G0W0 with spin-orbit coupling run on Na2BiSbSe4 (space group P2/m) finished: calculated bandgap energy = 1.25 eV
r2SCAN meta-GGA run on CsRb3Y4Ti6O20 (space group P1) finished: calculated bandgap energy = 2.73 eV
r2SCAN+rVV10 run on Be4AlC2N (space group P3m1) finished: calculated bandgap energy = 1.45 eV
HSE06 hybrid DFT run on GdFeO3-type BiRhO3 finished: calculated bandgap energy = 1.77 eV [measured: band gap 1.3 eV (powder, diffuse reflectance)]
HSE06 hybrid DFT run on IrN3F3 (space group P212121) finished: calculated bandgap energy = 3.83 eV
HSE06 hybrid DFT run on VO2F (space group P212121) finished: calculated bandgap energy = 3.00 eV
HSE06 hybrid DFT run on ReN2H (space group P3m1) finished: calculated bandgap energy = 0.46 eV
HSE06 hybrid DFT run on GeAs4Te7 (space group P-3m1) finished: calculated bandgap energy = 0.51 eV
GW (G₀W₀@r2SCAN) run on Y2VO4(AsO4) (space group I-4m2) finished: calculated bandgap energy = 6.01 eV
HSE06 hybrid DFT run on LiY(CN2)2 (space group Pbcn) finished: calculated bandgap energy = 4.69 eV
G0W0 with spin-orbit coupling run on Cs4ZnSe3 (space group P-1) finished: calculated bandgap energy = 3.57 eV
HSE06 hybrid DFT run on RbY2InSe4 (space group R-3m) finished: calculated bandgap energy = 1.84 eV
DD-RSH-CAM with spin-orbit coupling run on Li3Ta8Ir8Al3Sn5 (space group Pmm2) finished: calculated bandgap energy = 0.98 eV
HSE06 hybrid DFT run on BiGa(BO3)2 (space group R-3c) finished: calculated bandgap energy = 5.35 eV
r2SCAN meta-GGA run on HfBeC (space group P63/mmc) finished: calculated bandgap energy = 0.00 eV
HSE06 hybrid DFT run on AlHf2TaO8 (space group P2) finished: calculated bandgap energy = 5.16 eV
HSE06 hybrid DFT run on YMgO (space group Cmce) finished: calculated bandgap energy = 0.00 eV
HSE06 hybrid DFT run on AgBiO3 (silver bismuthate) (space group Pn-3) finished: calculated bandgap energy = 0.45 eV [measured: AgBiO3 (R-3): band gap 0.87 eV (powder, UV-vis spectra)]
HSE06 hybrid DFT run on Sr3Lu2Si3O12 (space group Ia-3d) finished: calculated bandgap energy = 5.27 eV
HSEsol run on Ba3AgCdS3F3 (space group C222) finished: calculated bandgap energy = 3.05 eV
HSE06 hybrid DFT run on Ge3I4Br2 (space group Fdd2) finished: calculated bandgap energy = 2.74 eV
HSE06 hybrid DFT run on Cs2RbAl2AsSe3 (space group Pnma) finished: calculated bandgap energy = 2.27 eV
r2SCAN meta-GGA run on Li11B12C12 (space group P-31m) finished: calculated bandgap energy = 0.00 eV
r2SCAN meta-GGA run on BaCaCo2Si2 (space group Pmma) finished: calculated bandgap energy = 0.00 eV
DD-r2SCANH with spin-orbit coupling run on BeGaBr3 (space group P2_1/c) finished: calculated bandgap energy = 5.09 eV
G0W0 with spin-orbit coupling run on MoTeSe (space group P6_3mc) finished: calculated bandgap energy = 1.01 eV
an optimally tuned hybrid with spin-orbit coupling run on BaGa4Se7 (BGSe) (space group Pc) finished: calculated bandgap energy = 3.03 eV [measured: band gap 2.64 eV]
HSE06 hybrid DFT run on Ag2Au3Sc5O10 (space group C2/m) finished: calculated bandgap energy = 3.11 eV
HSEsol run on SrLa12Sn2TcO24 (space group R-3) finished: calculated bandgap energy = 2.04 eV
r2SCAN meta-GGA run on BaAu2O2 (space group I41/amd) finished: calculated bandgap energy = 1.97 eV
HSE06 with spin-orbit coupling run on CuZn2AlTe4 (space group I-42m) finished: calculated bandgap energy = 1.94 eV
HSE06 hybrid DFT run on Ba5Sr7Sc2In2Ir4O24 (space group P2) finished: calculated bandgap energy = 3.08 eV